First-principles data

LDA gives Ag3 Cu3 Sn2 (space group No. 6) (+0.75% uniaxial strain along [010]) a maximum first-shell bond length around tin of 2.994 angstrom and a mean strain normal to the load axis of -0.267 %.
rVV10 gives Al2B2N3P (space group P-6m2) a unit-cell parameter a of 3.226 angstrom, a unit-cell parameter c of 13.98 angstrom, a mass density of 1.959 g/cm3 and a mean NN distance of 1.862 angstrom.
LAK predicts that RuIr (space group Cmmm) has a magnetic moment per atom of 0.76 μ_B/atom.
PBEsol gives ordered Ga0.125Al0.875 (space group No. 65) (-1% uniaxial strain along [010]) an atomic volume of 16.3 Å3/atom.
LDA gives PtSi (space group Fm-3m) a DOS near E_F (about ±0.2 eV) of 0.413 states/eV per atom and an energy relative to the Pnma phase of 368.8 meV/atom.
PBE predicts that As2 Co1 Li2 Mn1 (space group No. 115) (+2.4% biaxial strain in the (001) plane) (remark: doubtful) has an out-of-plane strain ε_⊥ for the (001) orientation of -1.597 %.
r2SCAN+D3(BJ)-ATM predicts that Ba3 O9 Sn1 Ti2 (space group No. 65) (+1.2% uniaxial strain along [100]) has a computed bandgap of 2.65 eV.
PBE+U predicts that Ag1 Mn2 O4 (space group No. 227) has an E_f of -1.53 eV atom⁻¹.
PBEsol predicts that Ag1 Co1 Ge1 Mn1 (space group No. 216) has a magnetic moment per atom of 1.04 μ_B/atom.
r²SCAN gives Au2 Ge1 In1 La2 (space group No. 156) (+1% uniaxial strain along [1-100]) a mean strain normal to the load axis of -0.430 %.
PBE predicts that B2 IrAl (space group No. 221) has a VRH Poisson's ratio of 0.320, a longitudinal sound velocity v_l (polycrystalline) of 5.180 km/s, a v_t (polycrystal) of 2.665 km/s and a Debye temperature (elastic) of 371.8 K.
mBJ gives Mg1 Nb1 O6 Ta1 (space group No. 102) an electron band mass of 2.08 m_0.
PET-OMat-S (machine-learned potential) gives Bi1 Sb1 (space group No. 160) (+3% biaxial strain in the (11-20) plane) a lowest zone-center optical phonon frequency (negative if imaginary) of 99.56 cm-1.
PET-OMat-S (machine-learned potential) predicts that Co4InAlB4 (space group Cmmm) has a lowest zone-center optical phonon frequency (negative if imaginary) of 103.2 cm-1.
r²SCAN gives MnFeCo2Ni4 (space group Pmm2) (remark: doubtful: it includes the strain energy of another functional's geometry) an E_f of -0.09 eV atom⁻¹.
PBE predicts that Co1 Fe1 Ni2 (space group No. 216) has an atomic volume of 11.2 Å3/atom.
In the lab, O3 W1 (P21/c) shows a smallest direct gap of 3.5 eV (direct optical gap, photoelectrochemical). HSE06@PBE gives O3 W1 (space group No. 129) a computed smallest valence-to-conduction band gap at the same k-point of 2.191 eV.
PBEsol gives ordered Sc0.4In0.2Al0.4N (space group No. 166) (-1% uniaxial strain along [0001]) a strain energy E_s of 1.390 meV/atom and a uniaxial normal stress (compression negative) of -4.185 GPa.
When Bi1 Cu1 S2 (Pnma) is measured, the volume is 21.81 Å³/atom (diffraction). AM05 predicts that Bi1 Cu1 S2 (space group No. 122) has an atomic volume of 23.8 Å3/atom.
SCAN gives O3 Sn1 Zr1 (space group No. 221) a bulk modulus B of 172 GPa.
HSE06 predicts that ordered Ba0.5Sr0.5WO4 (space group No. 82) (+1.5% biaxial strain in the (001) plane) has a computed bandgap of 5.91 eV.
PBE+D3(BJ) gives SnPtSe4 (space group C2/m) (+1.2% biaxial strain in the (100) plane) an atomic volume of 22.9 Å3/atom.
PET-OMat-S (machine-learned potential) gives ZrHfS4 (space group R-3m) an E_f of -1.27 eV atom⁻¹.
Measurements on AgCoO2 (R-3m) find a = 2.873, c = 18.336 Å (3-layer polytype, powder). PBE predicts that 3R-AgCoO2 has a mass density of 7.530 g/cm3, a mean NN distance of 2.111 angstrom, a unit-cell parameter a of 2.848 angstrom, a unit-cell parameter c of 18.73 angstrom and an average Ag-site bond length (6 nearest neighbors) of 2.699 angstrom.